Computed values

1. 3R-niobium(IV) sulfide, 2D sheet, 2 layers: optB88-vdW E_vac − E_F 6.36 eV
2. KZn₂Ga₂ intermetallic in P4/nmm, (100) surface plane, 8.9 Å film: LDA E_vac − E_F 3.35 eV
3. cubic trisodium bismuthide, (110) surface plane, 10.7 Å film: PBEsol E_vac − E_F 3.29 eV
4. InSn intermetallic in P6₃/mmc, (10-10) surface plane, 4.0 Å film: revPBE E_vac − E_F 3.99 eV
5. CdI2-type titanium(IV) telluride, 2D sheet, 2 layers: r²SCAN E_vac − E_F 4.96 eV [lab value: TiTe2 (1T-CdI2 type, P-3m1): work function = 5.5 eV ((001) face, very-low-energy electron diffraction)]
6. Ru₂GeSi in P2₁, (001) surface plane, 9.5 Å film: LDA E_vac − E_F 4.67 eV
7. AuAg intermetallic in Pmmn, (010) surface plane, 6.1 Å film: PBEsol E_vac − E_F 4.74 eV
8. titanium molybdenum telluride (TiMoTe₄), Bi_Ti in a sheet, 25% Bi: optB86b-vdW E_vac − E_F 4.98 eV
9. PdNiSi2 in Pmc21, (010) surface, 17.5 Å film: PBE E_vac − E_F 4.36 eV
10. indium monobismuthide, (100)-oriented film, about 7 Å thick, with Sb for the outermost Bi: PBE E_vac − E_F 4.09 eV
11. iron monosulfide, 2D sheet: PBE E_vac − E_F 4.87 eV
12. AuAl intermetallic in Pnma, (001) surface plane, 12.5 Å film: PBEsol E_vac − E_F 4.37 eV
13. tantalum niobium carbide (Ta₄NbC₅) in C2/m, (100) surface plane, 18.3 Å film: r²SCAN E_vac − E_F 4.19 eV
14. cadmium tin diarsenide in R-3m, (11-20) surface plane, 8.0 Å film: r²SCAN E_vac − E_F 4.79 eV
15. germanium(II) sulfide, Sb_Ge in a sheet, 5.56% Sb: PBEsol (remark: doubtful) E_vac − E_F 3.42 eV
16. rutile vanadium(IV) oxide, (100) surface plane, 9.1 Å film: PBE+U (remark: doubtful) E_vac − E_F 5.49 eV [lab value: VO2 (P21/c): work function = 4.81 eV]
17. SrGa₂In₂ intermetallic in Imm2, (010) surface plane, 9.8 Å film: PBE E_vac − E_F 3.75 eV
18. molybdenum gallium silicide (MoGaSi) in P3₂12, (0001) surface plane, 13.2 Å film: RPBE E_vac − E_F 3.99 eV
19. HfSTe in P3m1, sheet, 2 layers: LDA (remark: doubtful) E_vac − E_F 5.10 eV
20. PdNiSeTe in P3m1, (11-20) surface, 4.0 Å film: LDA E_vac − E_F 4.77 eV
21. vanadium cobalt nickel silicide (VCoNiSi₃) in R3m, (11-20) surface plane, 5.7 Å film: PBEsol E_vac − E_F 4.73 eV
22. MoSi2-type Ni₂Ta, (110) surface plane, 4.5 Å film: PBE E_vac − E_F 4.51 eV
23. TiVSi4 in F222, (110) surface, 4.1 Å film: PBEsol E_vac − E_F 4.01 eV
24. FeCo₃ intermetallic in Pmmm, (110) surface plane, 8.0 Å film: PBE E_vac − E_F 3.95 eV
25. lithium iron phosphide (LiFeP) in P4/nmm, (100) surface plane, 5.5 Å film: PBE (remark: doubtful) E_vac − E_F 4.28 eV
26. CoFe intermetallic, (110)-oriented film, about 10 Å thick, with Ti for the outermost Fe: PBE (remark: doubtful) E_vac − E_F 4.17 eV
27. La₂Pd₂Cd intermetallic in P4/mbm, (101) surface plane, 3.5 Å film: r2SCAN+rVV10 E_vac − E_F 2.64 eV
28. nickel monogermanide, (001)-oriented film, about 12 Å thick, with Al for the outermost Ge: r²SCAN E_vac − E_F 3.94 eV
29. TaC, (11-20) film, about 11 Å thick, with Si for the outermost C: r2SCAN+SOC E_vac − E_F 4.86 eV
30. lead germanide (PbGe) in F-43m, (110) surface plane, 11.4 Å film: PBE E_vac − E_F 4.28 eV
31. Ti4CN in Cmmm, (100) surface, 3.5 Å film: PBEsol E_vac − E_F 3.26 eV
32. α-tungsten silicide, (110) surface plane, 11.4 Å film: LDA E_vac − E_F 4.59 eV [lab value: WSi2 (I4/mmm): work function = 4.7 eV (approximate mid-value of reported values)]